{"formula": "tetragonal LaLuAl2O6", "sg": "I-42m", "case": "at 3 gigapascals", "xc": "DFT-PBE", "softest optical mode frequency at q = 0 (negative if unstable) [1/cm]": -149.8}
{"formula": "beta-quartz SiO2", "case": "biaxially strained by +1.5% in the (0001) plane", "experiment": "unstrained SiO2 (P6222): volume 13.23 Å³/atom (diffraction)", "xc": "non-SCC DFTB (tight binding)", "cell volume per atom [Å³ per atom]": 13.2}
{"formula": "orthorhombic RbNaLi2O2", "sg": "Pmn21", "case": "+2.4% axial strain in the [001] direction", "xc": "DFT-r2SCAN", "conduction-band effective mass [m0]": 0.49}
{"formula": "Fe2CoPd", "sg": "Cmmm", "xc": "DFT-PBEsol", "remark": "doubtful", "near-Fermi-level density of states (DOS, window half-width ≈ 0.2 eV) [states/eV per atom]": 0.814, "spin polarization near the Fermi level [%]": -65.03}
{"formula": "monoclinic Mg2ZnCl6", "sg": "C2/m", "case": "biaxially strained by +1% in the (100) plane", "xc": "HSE06@PBE", "theoretical bandgap energy [eV]": 6.07}
{"formula": "trigonal Al3P2As", "sg": "P3m1", "xc": "PBE0@PBE", "theoretical bandgap energy [eV]": 2.67}
{"formula": "cubic Ni2MnGa", "sg": "Fm-3m", "case": "+0.75% axial strain in the [111] direction", "experiment": "unstrained Ni2MnGa (L2_1, Fm-3m): ordered moment 2.74 μB (for Mn, extrapolated to 0 K, polarised neutron scattering)", "xc": "DFT-PBEsol", "near-Fermi-level density of states (DOS, window half-width ≈ 0.2 eV) [states/eV per atom]": 0.674, "mean magnitude of the group velocity on the Fermi surface [10⁵ m/s]": 4.254, "spin polarization near the Fermi level [%]": -32.34, "highest spin moment of any atom [μ_B]": 3.305, "ΔE vs. the undeformed cell [meV per atom]": 0.588, "uniaxial stress σ (positive in tension) [GPa]": 2.194}
{"formula": "LiInSn", "sg": "P63/mmc", "xc": "PET-OMAD-S (machine-learned potential)", "enthalpy of formation [eV/atom]": -0.20}
{"formula": "hexagonal NbRuB", "sg": "P-62m", "case": "same cell size and shape as NbFeB", "xc": "DFT-PBEsol", "near-Fermi-level density of states (DOS, window half-width ≈ 0.2 eV) [states/eV per atom]": 0.575}
{"formula": "trigonal MgAl2CGe", "sg": "P3m1", "case": "-2.4% axial strain in the [0001] direction", "xc": "DFT-r2SCAN", "average transverse strain [%]": 0.464}
{"formula": "Ge3TiO8", "sg": "P-43m", "xc": "DFT-PBEsol", "conduction-band effective mass [m0]": 0.44}
{"formula": "NbZrCrN3", "sg": "I4mm", "xc": "optB88-vdW", "near-Fermi-level density of states (DOS, window half-width ≈ 0.4 eV) [states/eV per atom]": 0.417, "highest spin moment of any atom [μ_B]": 2.431}
{"formula": "trigonal NbMoSe2S2", "sg": "P3m1", "case": "P3m1 ordering, 40% unlike pairs", "xc": "DFT (LDA)", "cell volume per atom [Å³ per atom]": 18.7}
{"formula": "tetragonal NaBrF", "sg": "I4/mmm", "xc": "DFT-PBE", "directional harmonic mean hole mass ⟨1/m_h*⟩⁻¹ [m0]": 1.163}
{"formula": "tetragonal NbVO4", "sg": "I-4m2", "xc": "DFT-PBE", "net magnetization [μB/atom]": 0.31}
{"formula": "zinc-blende BP", "sg": "F-43m", "experiment": "volume 11.68 Å³/atom (diffraction)", "xc": "DFT (LDA)", "cell volume per atom [Å³ per atom]": 11.4}